According to DFT (r2SCAN), monoclinic Rb2Se5Si2 [C2/c] (-2.4% biaxial strain in the (001) plane) has a calculated energy band gap of 3.0 eV.
According to WC, hexagonal FGeO3PbRb [P-6m2] (on the lattice of CsPbGeO3F) has a calculated energy band gap of 3.0 eV.
According to rev-vdW-DF2, monoclinic SSe7Ti3Zr [Cm] (on the lattice of ZrSn3SSe7) (remark: doubtful: the cells may differ in a second way, such as a distortion that only some of them made, so their differences needn't come from the stated change) has a calculated energy band gap of 0.1 eV.
According to HSE12s, hexagonal Ba6BiGaSb [P-6] has a calculated energy band gap of 0.0 eV.
At the B1WC level, monoclinic ordered FeAl1.5Ga0.5 [C2] (on the lattice of Ru2Al3Ga) shows a calculated energy band gap of 0.8 eV.
In the lab, unstrained AuZr3 (Pm-3n) shows a band gap of 0 eV (a metal, no gap). At the hybrid DFT (HSE06) level, A15 AuZr3 (+3% biaxial strain in the (111) plane) shows a calculated energy band gap of 0.0 eV.
According to DFT (r2SCAN), cubic Co5Ti [F-43m] (+2.25% biaxial strain in the (001) plane, other dimensions held) (remark: doubtful) has a calculated energy band gap of 0.0 eV.
According to hybrid DFT (HSE06), monoclinic I6Pb5Se2 [C2/m] (on the lattice of Pb5S2I6) has a calculated energy band gap of 2.2 eV.
According to vdW-DF-cx, tetragonal Cs3F6Ti [I4/mmm] has a calculated energy band gap of 0.0 eV.
According to DFT (PBEsol), BaPd2AsSb [I4/mmm] (+6.75% shear strain between [001] and [110]) has a calculated energy band gap of 0.0 eV.
At the hybrid DFT (HSE06) level, trigonal Bi2N2Pb3Sr3 [P-3m1] (at 2 GPa) (remark: doubtful: the gap is so narrow that the bands may be crossed or inverted) shows a calculated energy band gap of 0.1 eV.
According to PBEsol+DMFT, orthorhombic PdTa3 [Cmmm] (at 4 GPa) has a calculated energy band gap of 0.0 eV.
At the hybrid DFT (HSE06) level, tetragonal CoPtSi2Sr2 [P-4m2] (-0.8% biaxial strain in the (001) plane) shows a calculated energy band gap of 0.0 eV.
At the hybrid DFT (HSE06) level, orthorhombic aluminum orthoarsenate (AlAsO4) [C2221] (-2% biaxial strain in the (001) plane) shows a calculated energy band gap of 6.2 eV.
According to hybrid DFT (HSE06), YbRu2O4 [P2/m] (remark: 4f levels left out) has a calculated energy band gap of 0.0 eV.
According to SCAN0, orthorhombic ordered Cd0.25Hg0.75Te [Amm2] has a calculated energy band gap of 0.6 eV.
According to DFT (r2SCAN), CoNi [Pmma] (at 10 GPa) has a calculated energy band gap of 0.0 eV.
According to DFT (LDA), hexagonal GeHfRu [P-6m2] has a calculated energy band gap of 0.0 eV.
According to AM05, rhombohedral BGaIn2N4 [R3m] has a calculated energy band gap of 0.5 eV.
At the mBEEF level, orthorhombic B6Nb5 [Cmmm] (-2.4% biaxial strain in the (100) plane, other dimensions held) shows a calculated energy band gap of 0.0 eV.
In experiments on unstrained LaN2OTa (monoclinic perovskite, C2/m), the band gap is 1.95 eV (powder, UV-vis diffuse reflectance). According to HSE03, orthorhombic LaN2OTa [Fmmm] (+3% uniaxial strain along [100]) has a calculated energy band gap of 1.2 eV.
At the PBEsol+D3(BJ) level, tetragonal carbon bisulfide (CS2) [P42/mnm] (at 1.5 GPa) shows a calculated energy band gap of 2.3 eV.
Measurements on In0.5Ga0.5N (alloy, wurtzite, P63mc) find a band gap of 1.75 eV (film, 295 K, optical absorption). According to HISS, trigonal ordered In0.5Ga0.5N [P-3m1] (on the lattice of InAlN2) has a calculated energy band gap of 2.4 eV.
According to DFT (r2SCAN), orthorhombic CoCu3Ni [Imm2] (at 10 GPa) has a calculated energy band gap of 0.0 eV.